- rhombohedral PdCo3 (R-3m), -2% (0001) biaxial strain: EAM (force field) average volume per atom 12.0 Å3/atom
- orthorhombic Mo3WS8 (Imm2): r2SCAN+rVV10 average volume per atom 18.1 Å3/atom
- monoclinic Al3B5Sb8 (Pm): PBE+D3(BJ) average volume per atom 20.8 Å3/atom
- beta-BiI (C2/m), +4.5% (001) biaxial strain: PBE+D3(BJ) average volume per atom 41.8 Å3/atom [measured: unstrained BiI (C2/m): volume 39.78 Å³/atom (diffraction)]
- orthorhombic Al2GaSc2As5 (Imm2): DFT-LDA average volume per atom 24.0 Å3/atom
- trigonal Mo2S2SeTe (P3m1), ε_[0001] = +2%, uniaxial: PBE+D3(BJ) average volume per atom 19.7 Å3/atom
- La2Zr2O7 (Fd-3m), +3% uniaxial strain along [001]: PET-MAD-S 1.6 (machine-learned potential) average volume per atom 14.5 Å3/atom [measured: unstrained La2Zr2O7 (Fd-3m): volume 14.35 Å³/atom (diffraction)]
- ZrHfSi2 (Pmmm): r2SCAN meta-GGA average volume per atom 17.9 Å3/atom
- monoclinic NiPdCoFe3 (Cm), ε_[001] = +2.4%, uniaxial: DFT (PBEsol) average volume per atom 11.7 Å3/atom
- FeB-type HfSi: MACE-MPA-0 (machine-learned potential) average volume per atom 17.0 Å3/atom [measured: volume 16.97 Å³/atom (diffraction)]
- monoclinic Cr2VCa4O10 (Cm): PBE+U average volume per atom 11.8 Å3/atom
- V3Co (Pm-3n): DFT (PBE) average volume per atom 12.5 Å3/atom
- rhombohedral Sn2Cu3Ni3 (R-3m), pressure: 10 GPa: DFT (PBE) average volume per atom 12.9 Å3/atom
- monoclinic Zn6MgO7 (C2/m), ε_[010] = -2.4%, uniaxial: DFT (PBEsol) average volume per atom 9.6 Å3/atom
- orthorhombic VCdO3 (Cmcm), input geometry: Cmc2_1, No. 36: r2SCAN meta-GGA average volume per atom 16.3 Å3/atom [measured: VCdO3 (Pnma): volume 13.39 Å³/atom (diffraction)]
- GeSnHf2O6 (P4/mmm), at 2 GPa: DFT (PBEsol) average volume per atom 13.6 Å3/atom
- monoclinic Al6Cu2Ir (P2/m), pressure: 16 GPa: DFT (PBEsol) average volume per atom 14.6 Å3/atom
- monoclinic SnWS3Se (Pm): PBE+D3(BJ) average volume per atom 21.2 Å3/atom
- Al3GaO6 (R3): MACE-MPA-0 (machine-learned potential) average volume per atom 9.0 Å3/atom
- trigonal Nb3Al3C4 (P3m1): r2SCAN meta-GGA average volume per atom 12.6 Å3/atom
- Pb2BiNbO6 (P4/mmm), at 2 GPa: r2SCAN meta-GGA average volume per atom 15.0 Å3/atom
- rhombohedral GaInO3 (R32): DFT (PBEsol) average volume per atom 11.2 Å3/atom [measured: GaInO3 (P63/mmc): volume 11.42 Å³/atom (diffraction)]
- orthorhombic GeSiO4 (C2221), ε_[001] = -1%, uniaxial: PET-OMAD-S (machine-learned potential) average volume per atom 14.5 Å3/atom
- Ga2Al2SbAs3 (Amm2), +1.5% uniaxial strain along [010]: GFN1-xTB (tight binding) average volume per atom 24.0 Å3/atom
- Cs2KNiF5 (P4/mbm): PBE+U average volume per atom 22.8 Å3/atom
- wurtzite CuH: SevenNet-l3i5+D3(BJ) (machine-learned potential) average volume per atom 7.6 Å3/atom [measured: volume 8.36 Å³/atom (diffraction)]
- orthorhombic Ni2GeSi (Pmc21): PET-OMat-S (machine-learned potential) average volume per atom 12.9 Å3/atom
- orthorhombic VHfW2S8 (Pmm2): vdW-DF-cx average volume per atom 18.3 Å3/atom
- Hf4TiC5 (Immm), -1.6% biaxial strain in the (100) plane: DFT (PBEsol) average volume per atom 11.5 Å3/atom
- Mg3Sb2 (P-3m1): PBEsol+D3(BJ) average volume per atom 25.0 Å3/atom [measured: volume 26.18 Å³/atom (diffraction)]
- orthorhombic PtRu2Pd3Si3 (Amm2), +1% (001) biaxial strain: DFT (PBEsol) average volume per atom 14.0 Å3/atom
- orthorhombic Ti7ZrSi8 (Amm2): PET-OMat-S (machine-learned potential) average volume per atom 15.3 Å3/atom